When LiZnP (F-43m) (on the r2SCAN structure) is calculated with HISS, the theoretical band gap is 2.1 eV. Experimentally, it has a band gap of 2.04 eV (half-Heusler).
We ran PBE+D3 on tetragonal FeGa3 (P42/mnm) and found that its mean atomic volume is 16 Å^3/atom. As measured, it has a volume of 16.12 Å³/atom (diffraction).